- ordered Ba0.5Sr0.5TiO3 (Fm-3m): DFT-r2SCAN calculated band-gap energy 2.22 eV [expt.: Ba0.5Sr0.5TiO3 (alloy, Pm-3m): optical gap = 3.2 eV (film, spin-coated at 8000 rpm on Si, annealed at 850 C, Tauc plot from reflectance)]
- ZrMoPd6 (Pmm2), cell parameters taken from ZrMoNi6: DFT-PBEsol electronic DOS in a window of about ±0.2 eV centered on the Fermi energy 0.533 states/eV per atom
- SnHfO4 (Cmmm), cell parameters taken from SnGeO4: DFT-PBEsol calculated minimum direct band gap 3.217 eV
- NaZnP (P4/nmm), -1.5% uniaxial strain along [001]: PBE+D3 E_strain 1.350 meV per atom, uniaxial stress (tension positive) -1.365 GPa
- FePtNi (P3m1), ε_biax = +2% in the (0001) plane: PW91 electronic DOS in a window of about ±0.2 eV centered on the Fermi energy 0.997 states/eV per atom, average Fermi velocity 3.535 10⁵ m/s, spin polarisation in the vicinity of the Fermi level -61.34 %, highest spin magnetic moment among all atomic sites 2.843 Bohr magnetons, E_strain 11.87 meV per atom, average in-plane stress (tensile positive) 6.951 GPa
- cubic inverse perovskite Ca3SiO: DFT (LDA) (remark: without LO-TO splitting) highest Γ-point phonon frequency 384 cm⁻¹
- MoRe (Pm-3m): DFT-PBE (remark: doubtful; without LO-TO splitting) highest Γ-point phonon frequency 65 cm⁻¹
- vacancy-ordered double perovskite rubidium hexachlorotellurate (Fm-3m), -3.6% equibiaxial strain in (001), other strain components zero: DFT (LDA) hole eff. mass (directional harmonic avg.) 1.055 m₀, E_strain 17.14 meV per atom, average in-plane stress (tensile positive) -2.554 GPa
- ordered Ge0.5SiSn0.5C (Imm2): DFT-r2SCAN atomic volume 14.8 Å^3/atom
- ordered Ge0.25Si0.75O2 (P-4), ε_biax = +1.6% in the (001) plane: DFT-PBEsol strain perpendicular to the (001) plane -0.759 %
- Na2CoGaO4 (P-3m1): SevenNet-0 (machine-learned potential) atomic volume 10.6 Å^3/atom
- RbLuSe2 (R-3m), under uniaxial strain of +1.5% in the [0001] direction: WC calculated minimum direct band gap 2.273 eV
- CoFe (R-3m): DFT-PBEsol electronic DOS in a window of about ±0.4 eV centered on the Fermi energy 1.212 states/eV per atom, spin polarisation in the vicinity of the Fermi level -46.75 %, highest spin magnetic moment among all atomic sites 2.507 Bohr magnetons [expt.: CoFe (CuZn type, Pm-3m): ordered moment = 3 μB (for Fe, ordered state)]
- ordered CuIn0.5Ga0.5O2 (C2/m): r2SCANh+D4 calculated band-gap energy 1.62 eV
- NbVMoO8 (Cm), +2% uniaxial strain along [001], other dimensions held: DFT-PBEsol calculated minimum direct band gap 1.589 eV
- zinc-blende BP (F-43m): DFT-PBEsol atomic volume 11.6 Å^3/atom [expt.: volume = 11.77 Å³/atom (diffraction)]
- Cd3MnAs2I2 (P3m1): DFT-PBEsol highest spin magnetic moment among all atomic sites 4.204 Bohr magnetons
- Hf2TiMoN4 (P4mm), at 9 GPa: DFT-r2SCAN atomic volume 10.5 Å^3/atom
- Si5Ge3 (P-43m), +2.4% biaxial strain in the (111) plane: DFT-PBE electron effective mass 0.13 m₀
- ordered Zn2Sn0.5Si0.5O4 (F-43m): DFT-PBE Voigt–Reuss–Hill shear modulus 39.65 GPa, polycrystalline Young's modulus (Hill) 109.7 GPa, elastic tensor component C11 183.5 GPa, elastic tensor component C12 143.5 GPa, elastic tensor component C44 62.59 GPa
- ordered Cd0.5Zn0.5SnO3 (R3), ε_biax = +1.5% in the (10-10) plane: DFT (LDA) electron effective mass 0.18 m₀
- TiTa (R-3m): PET-OMAD-S (machine-learned potential) atomic volume 17.4 Å^3/atom
- AlB3Sb4 (P-43m): DFT-r2SCAN atomic volume 21.0 Å^3/atom
- CoNi3O4 (P2/m), under uniaxial strain of +1.5% in the [100] direction: DFT-PBEsol net spin moment 0.12 μB/atom
- Co3Cu2 (C2/m), +0.8% biaxial strain in the (100) plane: MACE-MPA-0 (machine-learned potential) atomic volume 11.4 Å^3/atom
- ordered Hf0.75Zr0.25O2 (P1), shear strain of +1.5% between the [010] and [001] directions: DFT-r2SCAN (remark: doubtful) hole eff. mass (directional harmonic avg.) 2.537 m₀
- ordered Ga0.75Al0.25As0.5P0.5 (Cm): DFT-r2SCAN atomic volume 21.5 Å^3/atom
- wurtzite aluminum antimonide: TPSS formation energy -0.13 eV atom⁻¹ [expt.: AlSb (cubic, F-43m): formation enthalpy = -50.2 kJ/mol (298 K)]
- BaCuF4 (Cmc21): PET-OMat-S (machine-learned potential) atomic volume 15.2 Å^3/atom [expt.: volume = 14.46 Å³/atom (diffraction)]
- ordered W0.5Mo0.5S0.5Se1.5 (P3m1), shear strain of +4.5% between the [1-100] and [11-20] directions: GFN1-xTB (tight binding) hole eff. mass (directional harmonic avg.) 0.692 m₀, E_strain 7.784 meV per atom, shear stress 2.950 GPa
- MnPTe3 (C2/m), -2% biaxial strain in the (001) plane: rev-vdW-DF2 electronic DOS in a window of about ±0.2 eV centered on the Fermi energy 0.462 states/eV per atom, highest spin magnetic moment among all atomic sites 2.339 Bohr magnetons, E_strain 5.061 meV per atom, average in-plane stress (tensile positive) -1.505 GPa
- rock-salt YbSe (Fm-3m), +2% biaxial strain in the (001) plane: PET-OMat-S+D3(BJ) (machine-learned potential) atomic volume 22.5 Å^3/atom [expt.: unstrained YbSe (Fm-3m): volume = 26.09 Å³/atom (diffraction)]